DFT results

intermetallic CePdIn4 (No. 63) by DFT-PBEsol -> mean density of states in a window of roughly ±0.4 eV centred on EF 1.788 states/eV per atom, largest local spin magnetic moment μ_spin 0.692 Bohr magnetons
intermetallic Y3Au2Al3 (No. 189), Pt-for-Au substitution (PtAu), 16.7% Pt by MN12-SX -> mean density of states in a window of roughly ±0.4 eV centred on EF 0.512 states/eV per atom
Ba4LaSn3O12 (Im-3m), Bi substituting for Sn, 1 in 6 by DFT (LDA) -> mean density of states in a window of roughly ±0.4 eV centred on EF 0.503 states/eV per atom
intermetallic CoAl3 (No. 136) by DFT-PBEsol -> mean density of states in a window of roughly ±0.4 eV centred on EF 0.307 states/eV per atom
lanthanum cobalt boride La2Co5B4 (No. 69), Rh-for-Co substitution (RhCo) (site 2 of 3), 1 in 15 by DFT-HSE06 -> mean density of states in a window of roughly ±0.4 eV centred on EF 0.245 states/eV per atom
Ti4MoRu3 (P4/mmm), Hf substituting for Ti (next to 8 Ru), 1 in 16 by DFT-HSE06 -> mean density of states in a window of roughly ±0.4 eV centred on EF 0.446 states/eV per atom
As3Cd3Pb2Sb3Sn (No. 8) by vdW-DF3-opt1 -> mean density of states in a window of roughly ±0.4 eV centred on EF 0.184 states/eV per atom
magnesium platinum boride Mg2Pt6B (No. 123), neutral Ar interstitial (Ar_{i}), 36-atom cell by DFT-PBEsol -> mean density of states in a window of roughly ±0.4 eV centred on EF 0.491 states/eV per atom
Nb5SnGe2 (Fmmm), neutral Sn interstitial, 32-atom cell by optB88-vdW -> mean density of states in a window of roughly ±0.4 eV centred on EF 0.539 states/eV per atom
Pt2Ge (P31m), Ni substituting for Pt (11-fold site), 1 in 18 by r2SCAN+rVV10 -> mean density of states in a window of roughly ±0.4 eV centred on EF 0.222 states/eV per atom
iron germanide Fe3Ge (No. 63) by DFT-PBEsol -> mean density of states in a window of roughly ±0.4 eV centred on EF 0.861 states/eV per atom, spin polarization P close to the Fermi level -22.63 %, largest local spin magnetic moment μ_spin 2.080 Bohr magnetons; vs experiment: Fe3Ge (Pm-3m): ordered moment 2.2 μB (for Fe, magnetization and Mossbauer spectroscopy)
intermetallic Y5InGa2 (No. 140) by MGGAC -> mean density of states in a window of roughly ±0.4 eV centred on EF 0.724 states/eV per atom
scandium sulfide Sc2S (No. 186), neutral Sc vacancy (VSc) (site 1 of 2), 24-atom cell by DFT-r2SCAN -> mean density of states in a window of roughly ±0.4 eV centred on EF 0.851 states/eV per atom
intermetallic PtZn3 (No. 139), Ir-for-Pt substitution (IrPt), 1 in 9 by r2SCAN+SOC -> mean density of states in a window of roughly ±0.4 eV centred on EF 0.228 states/eV per atom
intermetallic YSc4 (No. 12), neutral Sc vacancy (VSc), 30-atom cell by DFT-PBEsol -> mean density of states in a window of roughly ±0.4 eV centred on EF 1.742 states/eV per atom
C1b MnNiSb by DFT-PBEsol -> mean density of states in a window of roughly ±0.4 eV centred on EF 0.299 states/eV per atom, spin polarization P close to the Fermi level 70.43 %, largest local spin magnetic moment μ_spin 3.544 Bohr magnetons; vs experiment: ordered moment 3.85 μB (for Mn, XMCD sum rules)
intermetallic Ti2WCuAl8 (No. 38), Si-for-Al substitution (SiAl) (next to 6 Al, 2 Cu, 2 Ti and 2 W), 1 in 24 by DFT-r2SCAN -> mean density of states in a window of roughly ±0.4 eV centred on EF 0.424 states/eV per atom
nickel gold indium antimonide Ni2AuInSb (No. 156), neutral Au vacancy (VAu), 45-atom cell by BLYP -> mean density of states in a window of roughly ±0.4 eV centred on EF 0.463 states/eV per atom
6R-Se2Ta by optB88-vdW -> mean density of states in a window of roughly ±0.4 eV centred on EF 0.556 states/eV per atom
intermetallic Ni2Cu7 (No. 162) by DFT-HSE06 -> mean density of states in a window of roughly ±0.4 eV centred on EF 0.330 states/eV per atom
Gd2Ni12As7 (P-6), Y substituting for Gd (15-fold site), 1 in 4 by DFT-r2SCAN -> mean density of states in a window of roughly ±0.4 eV centred on EF 0.563 states/eV per atom, spin polarization P close to the Fermi level -3.50 %, total spin moment ms of the cell 21.63 Bohr magnetons, largest local spin magnetic moment μ_spin 7.110 Bohr magnetons
HfSe2Te2Zr (No. 156), neutral Hf vacancy (VHf) (next to 6 Te), 48-atom cell by rev-vdW-DF2 (remark: doubtful: the cell, or its vacuum, may be too small for this result) -> mean density of states in a window of roughly ±0.4 eV centred on EF 0.304 states/eV per atom
vanadium molybdenum boride V3Mo3B4 (No. 5), Ti-for-vanadium substitution (Ti_{V}) (6-fold site), 1 in 9 by HSE03 -> mean density of states in a window of roughly ±0.4 eV centred on EF 0.336 states/eV per atom
SSiY2 (No. 141), Cl-for-S substitution (ClS), 25% Cl by DFT-HSE06 -> mean density of states in a window of roughly ±0.4 eV centred on EF 0.147 states/eV per atom